Computed values

Formula  Space group  System  Method  Remark  Result  measured
Sc4SbS2  #63  -  vdW-DF-cx  -  electronic density of states near the Fermi level (within about 0.4 eV) 0.606 states/eV per atom  -
YbFe2Ge2  I4/mmm  spins alternating (001) planes  BLYP  doubtful  electronic density of states near the Fermi level (within about 0.4 eV) 0.798 states/eV per atom  -
spinel CuCr2Se4  -  -2.25% strain along [111], no Poisson relaxation  DFT-PBEsol  -  electronic density of states near the Fermi level (within about 0.4 eV) 0.340 states/eV per atom; spin polarization ratio near the Fermi energy 66.81 %; largest local magnetic moment (spin contribution) 2.734 μ_B; total energy per atom referenced to zero strain 4.216 meV per atom; applied uniaxial stress (σ > 0 for tension) -3.073 GPa  unstrained CuCr2Se4 (Fd-3m): ordered moment = 2.64 μB (single crystal, for Cr, polarized neutron diffraction)
NbW3Se6Te2  #187  +1.6% strain along [1-100], no Poisson relaxation  HSE06+D3(BJ)  -  electronic density of states near the Fermi level (within about 0.4 eV) 0.198 states/eV per atom  -
YRu4Pb6  #121  -  DFT (r2SCAN)  -  electronic density of states near the Fermi level (within about 0.4 eV) 0.671 states/eV per atom  -
AgNi8In3  #160  at 5 GPa  DFT-PBEsol  -  electronic density of states near the Fermi level (within about 0.4 eV) 1.042 states/eV per atom  -
V4MoGe3  I4/mcm  -  DFT-PBEsol  -  electronic density of states near the Fermi level (within about 0.4 eV) 0.721 states/eV per atom; isotropic shear modulus μ (Hill approximation) 116.4 GPa; aggregate Young's modulus Y (VRH) 292.1 GPa; elastic stiffness constant C11 406.7 GPa; elastic stiffness constant C12 111.4 GPa; elastic stiffness constant C13 103.0 GPa  -
Ti2Co5NiAl4  #139  +1.5% strain along [001], no Poisson relaxation  OFR2  -  electronic density of states near the Fermi level (within about 0.4 eV) 0.709 states/eV per atom  -
NiPtAuZn  P4/mmm  spins ferromagnetic  PBEsol+SOC  -  electronic density of states near the Fermi level (within about 0.4 eV) 0.946 states/eV per atom; largest local magnetic moment (spin contribution) 0.151 μ_B; maximum magnitude of the site-projected orbital moment 0.008 μ_B  -
Ti2TaNbCo12  P4/mmm  +1.6% uniaxial strain along [100]  WC  -  electronic density of states near the Fermi level (within about 0.4 eV) 1.266 states/eV per atom  -
Ti5NbRu6  #71  -  hybrid DFT (HSE06)  -  electronic density of states near the Fermi level (within about 0.4 eV) 0.233 states/eV per atom  -
CrVO4-type PVO4  #63  parallel spins  DFT (LDA)  -  electronic density of states near the Fermi level (within about 0.4 eV) 0.488 states/eV per atom; spin polarization ratio near the Fermi energy 99.14 %; largest local magnetic moment (spin contribution) 1.834 μ_B  PVO4 (Cmcm): ordered moment = 0.8 μB (for V, 2 K, neutron powder diffraction)
CrPd2  #11  -  rMS-RPBEl  -  electronic density of states near the Fermi level (within about 0.4 eV) 0.983 states/eV per atom; largest local magnetic moment (spin contribution) 3.173 μ_B  -
Ni9BiSb2O3  #164  -  BEEF-vdW  -  electronic density of states near the Fermi level (within about 0.4 eV) 0.730 states/eV per atom  -
Ti3Al3CN5  #156  -  DFT (r2SCAN)  -  electronic density of states near the Fermi level (within about 0.4 eV) 0.188 states/eV per atom  -
Ir2Rh4Al3Ge3  Pmmm  -  HSE03+SOC  -  electronic density of states near the Fermi level (within about 0.4 eV) 0.257 states/eV per atom  -